Computed values

crystal; space group; system; functional; remark; result; experimental value
scandium platinum hydride (ScPtH3); Cmcm; -; r2SCAN meta-GGA; -; "maximum phonon frequency ω_max at the Gamma point (no NAC) 1483 cm⁻¹; frequency of the lowest-lying optical mode 80 cm⁻¹; frequency ω for in-phase motion of hydrogen and its periodic copies 1028 cm⁻¹"; -
tetragonal BaO2; I4/mmm; gap: HSE06, wavelength: 589, thickness: 500; r²SCAN+rVV10 with independent particles and HSE06's gap, where absorption reaches 1 per μm; 1.53 eV above the gap; photon energy at α = 1 × 10⁴ cm⁻¹ 5.35 eV; -
cesium barium antimonide (CsBaSb); Pnma; -; r²SCAN+rVV10; without LO-TO splitting; highest Γ-point phonon frequency 114 cm⁻¹; -
Mg3PdPt2 intermetallic; P4/mmm; -; GGA-PBEsol; -; room-temperature resistivity 2.8 micro-ohm cm; -
Ba2ZnO2I2; C2/m; gap: HSE06, wavelength: 589, thickness: 500; r²SCAN+rVV10 with independent particles and HSE06's gap, at long wavelengths; -; "index of refraction n(λ → ∞) at the independent-particle level 2.01; IPA birefringence Δn(0) in the static limit 0.058"; -
cubic As4O6; -; -; HSE06 hybrid DFT; -; calculated band gap Eg 5.40 eV; band gap 4.0 eV (senarmontite type)
RbBeAs; C2/m; -; HSE06 hybrid DFT; without LO-TO splitting; highest Γ-point phonon frequency 643 cm⁻¹; -
BaSi2O4(OH)2·2H2O; P21/c; -; r2SCAN meta-GGA; -; "mass per unit volume 3.11 g/cm3; energy relative to competing phases -5 meV per atom; E_coh 4.88 eV/atom"; density 3.14 g/cm³ (krauskopfite, single crystal, measured specific gravity)
Na6BiTeF; I4mm; -; r2SCAN meta-GGA; -; calculated band gap Eg 0.41 eV; -
NbPO5; P1; -; r2SCAN meta-GGA; -; average volume per atom 14.2 A^3/atom; NbPO5 (P4/n): volume 11.97 Å³/atom (diffraction)
cristobalite-type PON; I212121; -; crystal optics for second-harmonic generation (r²SCAN's bands, shifted to HSE06's gap); -; "shortest phase-matching SHG output wavelength 195 nm; birefringence (λ = 532 nm) 0.134; SHG walk-off angle (best PM direction, 532 nm fundamental) 2.5 °"; -
Ca2P2Se6; P21/c; -; r2SCAN meta-GGA; -; enthalpy of formation -1.06 eV/atom; -